Calculated properties

HSE06 predicts that Na4GaCl5 [C2/m] (-1% (001) biaxial strain) has a volume of 23.5 Å³/atom.
PET-OMat-S (machine-learned potential) gives NbFe2Al [P4/mmm] a volume of 13.1 Å³/atom.
r²SCAN predicts that CaO [P63mc] has a volume of 17.8 Å³/atom. As measured, CaO (Fm-3m) has a volume of 13.94 Å³/atom (298 K, diffraction).
r²SCAN predicts that VFe4AlSi2 [R3m] (R3m-ordered, unlike-pair fraction 25%) has a volume of 10.7 Å³/atom.